Crystal; Symmetry; System; measured; Functional; Remark; Result
BeAl2C2; P-3m1; -; -; r2SCAN; -; ΔEf 0.12 eV atom⁻¹
antiperovskite MgCNi3; -; -; plasma energy 2.11 eV (polycrystal, 300 K, Drude-Lorentz fit to infrared conductivity); PBEsol; -; "density of electronic states g(E) within roughly 0.2 eV on either side of the Fermi level 0.868 states/eV per atom; directionally averaged bare plasma frequency 3.361 eV; directionally averaged resistivity–mean free path product 11.18 10⁻¹⁶ Ω m²"
CaMg2As2; P-3m1, #164; on the lattice of CaMg2Sb2; -; PBEsol+D3(BJ); -; average electron effective mass 0.09 m₀
AlWC2; P-6m2, #187; -; -; PET-OMat-S (machine-learned potential); -; lowest ω_opt(Γ) (< 0 if imaginary) 204.6 1/cm
θ-Al2Cu; -; at 6 GPa; "Al2Cu (I4/mcm) at ambient pressure: shear modulus 41.4 GPa (4.2 K, ultrasonic pulse-echo); Al2Cu (body-centred tetragonal, I4/mcm) at ambient pressure: Young's modulus 105 GPa"; PBEsol; -; "density of electronic states g(E) within roughly 0.2 eV on either side of the Fermi level 0.325 states/eV per atom; arithmetic mean of the Voigt and Reuss shear moduli 50.49 GPa; Hill-averaged Young's modulus 134.6 GPa; c11 215.8 GPa; c12 103.8 GPa; c13 84.61 GPa"
LaAuGe; P6_3mc, #186; +1.6% uniaxial strain along [0001]; -; r2SCAN; -; "strain energy per atom 1.187 meV/atom; axial stress under uniaxial loading (tensile positive) 0.836 GPa"
CdZnSe2; P-4m2, #115; -1% uniaxial strain along [001]; unstrained CdZnSe2 (alloy, F-43m): band gap 2.1 eV (experimental value quoted from Adachi's 2009 compilation); PBEsol; -; calculated minimum direct energy gap 0.725 eV
Ti3NbCN3; P4mm, #99; -; -; LDA; -; density of electronic states g(E) within roughly 0.2 eV on either side of the Fermi level 0.397 states/eV per atom
TiAg2In; Fm-3m, #225; -; -; LDA; without LO-TO splitting; ω_max(Γ) 187 1/cm
ScNi; Pm-3m; at 8 GPa; ScNi (Pm-3m) at ambient pressure: a = 3.171 Å (polycrystal, X-ray diffraction); PBEsol; -; "a-axis lattice constant 3.063 Å; crystal density 5.987 g/cm³; mean NN distance 2.653 Å; shortest bond length from Ni to its first coordination sphere 2.653 Å; maximum distance from Ni to its first-shell neighbors 2.653 Å; (V − V0)/V0 -5.737 %"
Nb2GaC MAX phase; P6_3/mmc, #194; -; -; PBE; -; volume 14.7 Å^3/atom
K2Se; Fm-3m; on the lattice of K2S; -; PBEsol; -; "mean NN distance 3.168 Å; mean distance between the selenium site and the 8 closest atoms 3.168 Å"
Hf2ZrC3; P-3m1, #164; -; -; rev-vdW-DF2; -; density of electronic states g(E) within roughly 0.2 eV on either side of the Fermi level 0.141 states/eV per atom
altaite (PbTe); -; +1% biaxial strain in the (001) plane; unstrained PbTe (Fm-3m): volume 29.18 Å³/atom (diffraction); GFN1-xTB (tight binding); -; volume 30.8 Å^3/atom
cubic BAs; -; at 8 GPa; "BAs (F-43m) at ambient pressure: Debye temperature 668 K (single crystal, calorimetric, low-temperature heat capacity); BAs (cubic, F-43m) at ambient pressure: Poisson's ratio 0.22"; PBEsol; -; "Poisson's ratio νH in the Hill approximation 0.182; isotropic aggregate VP 8.034 km/s; transverse sound velocity vt of the polycrystalline aggregate 5.007 km/s; ΘD (elastic) 700.8 K"
β-cristobalite SiO2; I-42d; -; SiO2 (P42/mnm): optical gap 8.75 eV (single crystal, 290 K, optical absorption threshold); GW (G₀W₀@PBE); -; calculated minimum direct energy gap 8.938 eV